[r2SCAN] rhombohedral InGa4AsBi4 (space group No. 160): formation energy = -0.05 eV per atom
[PBEsol] tetragonal ordered In0.2Ga0.8Bi (space group No. 119): elastic constant C33 = 56.73 GPa, elastic constant C44 = 22.48 GPa, Poisson's ratio (Hill average) = 0.311, longitudinal speed of sound in a polycrystal = 2.964 km/s, transverse speed of sound in a polycrystal = 1.552 km/s, elastic Debye temperature = 161.2 K
[PET-OMAD-S (machine-learned potential)] tetragonal W2ZrTa3 (space group No. 123), [001] axis strained uniaxially by +1%: energy relative to the unstrained cell = 0.896 meV/atom, uniaxial stress, positive in tension = 1.655 GPa
[AM05] rhombohedral ZnB2GeO6 (space group No. 148) (remark: doubtful): hole mass (harmonic mean over directions) = 1.974 m_e
[PBEsol] rhombohedral Rh4Sb3AsSe4 (space group No. 146): formation energy = -0.58 eV per atom
[MACE-MPA-0 (machine-learned potential)] trigonal ordered RbSnP0.5Sb0.5 (space group No. 156) (remark: without LO-TO splitting): highest zone-center phonon frequency = 240 cm⁻¹
[HSE12] Mg4CuZn (space group I422) (remark: doubtful): density of states within about 0.2 eV of the Fermi level = 0.247 states/eV per atom
[PBEsol] hexagonal CuLuSi (space group No. 186): volume = 16.6 Å³ per atom [experiment: CuLuSi (P63/mmc): volume 17.33 Å³/atom (diffraction)]